* monoclinic Bi₂SbAsSeTe₅ (space group Pm, no. 6), atomically thin sheet, 1 layer: PBE+D4 calculated band gap 0.59 eV
* monoclinic Sc₂BiSbSe₄Te₂ (space group Cm, no. 8), atomically thin sheet, 1 layer: DFT-HSE06 calculated band gap 1.85 eV
* tetragonal KFe₂As₂ (space group I4/mmm, no. 139): DFT-PBE calculated band gap 0.00 eV [experiment: band gap = 0 eV (a metal, no gap)]
* monoclinic Ni₃Al₄(001) slab (space group C2/m, no. 12), 9.1 Å film: DFT (LDA) calculated band gap 0.00 eV
* Sc3B5N8 (space group Cm): mBJ calculated band gap 2.64 eV
* rock-salt zinc monoxide: GW (G0W0@PBE) calculated band gap 2.04 eV [experiment: ZnO (wurtzite, P63mc): band gap = 3.37 eV]
* CaTe, (110) film, about 9 Å thick, with Cd for the outermost Ca: DFT-HSE06 calculated band gap 0.83 eV
* BaZrO2 (space group R3m): DFT-PBE (remark: doubtful: the gap is so narrow that the bands may be crossed or inverted) calculated band gap 0.10 eV
* GeSi2N4 (space group P21/m), (010) surface, 7.4 Å film: HSE06@PBE calculated band gap 2.25 eV
* monoclinic Hf₂Sn₂S₃Se₅ (space group Cm, no. 8), atomically thin sheet, 1 layer: r2SCAN+D3(BJ) calculated band gap 1.22 eV
* GaInS3 (space group R-3): PBEsol+D3(BJ) calculated band gap 0.52 eV [experiment: GaInS3 (P61): band gap = 2.73 eV (imaging spectroscopic ellipsometry)]
* cubic Sr₂ZrTiO₆ (space group Fm3̄m, no. 225): HSEsol calculated band gap 4.01 eV
* orthorhombic In₂AlGaP₃As (space group Amm2, no. 38): HSEsol calculated band gap 1.50 eV
* rutile tin(IV) oxide(001) slab, 8.0 Å film: PBE0@PBE calculated band gap 2.95 eV [experiment: bulk SnO2 (P42/mnm): band gap = 3.6 eV (300 K, optical)]
* trigonal Ga₂AlN₃(112̄0) slab (space group P3m1, no. 156), 6.3 Å film: HSE06@PBE calculated band gap 3.17 eV [experiment: Ga2AlN3 (alloy, P63mc): band gap = 4.09 eV (film, photoluminescence peak)]
* HfOs2 (space group P63/mmc), (10-10) surface, 13.5 Å film: DFT-PBEsol calculated band gap 0.00 eV [experiment: bulk HfOs2 (P63/mmc): band gap = 0 eV (a metal, no gap)]
* In (space group I4/mmm), (110) surface, 4.9 Å film: DFT (LDA) calculated band gap 0.00 eV [experiment: bulk In (I4/mmm): band gap = 0 eV (a metal, no gap)]
* monoclinic IrPd₃(010) slab (space group P2₁/m, no. 11), 3.9 Å film: PW91 calculated band gap 0.00 eV
* Ni8As6BiSb (space group Fmm2): revPBE calculated band gap 0.00 eV
* rock-salt stannous selenide(110) slab (space group Fm3̄m, no. 225), 10.5 Å film: WC calculated band gap 0.00 eV [experiment: bulk SnSe (phase not stated): band gap = 0.9 eV (indirect, bulk)]
* orthorhombic ZrPtSi₂ (space group Pmn2₁, no. 31): optB86b-vdW calculated band gap 0.00 eV
* rock-salt PbSe (space group Fm-3m), (110) surface, 13.1 Å film: HSE06@PBE calculated band gap 1.15 eV [experiment: bulk PbSe (NaCl type, Fm-3m): band gap = 0.26 eV (at L)]
* orthorhombic TiSiO₄ (titanium orthosilicate) (space group Cmmm, no. 65), (100) surface, 6.3 Å film: HSEsol calculated band gap 4.82 eV
* rhombohedral ordered InTe₀.₅Se₀.₅ (space group R3m, no. 160): PBE+D3 (remark: doubtful: the gap is so narrow that the bands may be crossed or inverted) calculated band gap 0.08 eV